DFT results

According to r2SCAN+SOC, Ag2CuIn4 [C2/m] (remark: doubtful: it includes the strain energy of another functional's geometry) has a ΔH_f of -0.03 eV atom⁻¹.
According to r2SCAN, neutral Pt(Zr) in ZrPtGa2 [Pnma] (32-atom cell) has a density of electronic states g(E) within roughly 0.4 eV on either side of the Fermi level of 0.320 states/eV per atom.
According to LDA, the (110) face of CrIr2Zn [P4/mmm] (9.6 Å film) has a work function φ of 5.26 eV.
According to HISS+SOC, a thin film exposing the (10-10) face of YRhZn (about 12 Å thick (on the ordered crystal's own axes), with Ir for the outermost Rh) has a work function φ of 3.08 eV.
At the PBEsol level, SrAgIn2 [R-3m] shows a density of electronic states g(E) within roughly 0.2 eV on either side of the Fermi level of 0.483 states/eV per atom, a Fermi velocity averaged over the Fermi surface of 5.850 10⁵ m/s, a G_H of 18.92 GPa, a Young's modulus E in the Hill approximation of 49.26 GPa, a C11 of 89.36 GPa and a C12 of 32.49 GPa.
At the PBEsol level, neutral Al(As) (site 2 of 3) in InAl5N3As3 [Cm] (36-atom cell) shows a density of electronic states g(E) within roughly 0.4 eV on either side of the Fermi level of 0.136 states/eV per atom.
At the EAM (force field) level, the (010) surface of PtAu4Ag [Cmc21] (7.4 Å film) (remark: doubtful: the cells may differ in a second way, such as a distortion that only some of them made, so their differences needn't come from the stated change) shows a surface energy σ of 1.11 J m-2.
At the HSE06 level, HfGeSi2O8 [Cmm2] shows an a of 6.111 angstrom, a cell length b of 6.323 angstrom and a c lattice constant of 5.771 angstrom.
At the r2SCAN level, CsAuS [Cmcm] shows an atomic volume of 34.0 Å^3/atom.
According to rSCAN, Ta6Ir5Ru3Al2 [I4mm] has a calculated band gap of 0.00 eV.
At the r2SCAN level, Ru2Ni3Al2Si3 [Amm2] shows a density of electronic states g(E) within roughly 0.4 eV on either side of the Fermi level of 0.282 states/eV per atom, a G_H of 84.66 GPa, a Young's modulus E in the Hill approximation of 225.4 GPa, an isotropic Poisson ratio (VRH) of 0.331, an aggregate compressional wave velocity V_P of 6.789 km/s and a v_t (polycrystal) of 3.410 km/s.
According to optB88-vdW, a (110) film of Hf2RhZn (about 9 Å thick) has a density of electronic states g(E) within roughly 0.2 eV on either side of the Fermi level of 0.791 states/eV per atom.
At the HSE06 level, a neutral Te-on-Zn antisite (site 5 of 8) in Zn8S5Se2Te [P3m1] (48-atom cell, from the pure elements) (remark: doubtful: it includes the strain energy of another functional's geometry) shows a defect formation enthalpy ΔH_f of 4.15 eV.
According to vdW-DF-cx, Cr substituting for In (site 1 of 2) in ε-InSe [P-6m2] (25% Cr) (remark: doubtful: the moment doesn't fit the electron count, so bands are partly filled on this k-mesh) has a calculated occupied-unoccupied gap of 0.000 eV.
Measurements on Ag2MoO4 (Fd-3m) find an optical gap of 3.38 eV (the highest of five samples, the lowest being 3.30 eV, at an unstated temperature, by diffuse reflectance, on a powder). According to MS2, Ag2MoO4 [Fd-3m] has a calculated band gap of 2.03 eV.
According to r2SCAN+rVV10, neutral Vac(Ga) in Nb2Co2GaBi [I-42d] (24-atom cell, from the pure elements) has a defect formation enthalpy ΔH_f of 5.38 eV.
According to HSE06, the (110) face of Zn3S2Se [Cmc2_1] (11.3 Å film) has a CBM depth below vacuum of 3.30 eV.
According to HSEsol, Zn substituting for Al in Mo5RuAl2 [P-4m2] (1 in 8) has a density of electronic states g(E) within roughly 0.4 eV on either side of the Fermi level of 0.416 states/eV per atom.
According to HSE06, Sn substituting for Si (6-fold site) in SrAu3Si2 [P-1] (1 in 8) has a density of electronic states g(E) within roughly 0.4 eV on either side of the Fermi level of 0.308 states/eV per atom.
At the PBEsol level, a neutral As vacancy in monazite-type LaAsO4 [P21/c] (24-atom cell, from the pure elements) shows a defect formation enthalpy ΔH_f of 7.16 eV.
According to OFR2, Ta2MoPt [P4/mmm] has a density of electronic states g(E) within roughly 0.4 eV on either side of the Fermi level of 0.798 states/eV per atom.
According to r2SCAN+D3(BJ), neutral Vac(Se) (site 3 of 4) in In2GaSe2S [P3m1] (36-atom cell, from the pure elements) (remark: doubtful: it includes the strain energy of another functional's geometry) has a defect formation enthalpy ΔH_f of 3.56 eV.
At the PET-OMat-S (machine-learned potential) level, V6CrRu5 [Immm] shows a ΔH_f of -0.25 eV atom⁻¹.
According to HISS, W(La) in delafossite LaCuO2 (1 in 8) has a calculated max. energy gap near E_F of 1.879 eV, a calculated occupied-unoccupied gap of 1.716 eV, a cell spin magnetic moment of 3 μB and a highest spin moment of any atom of 1.853 μB.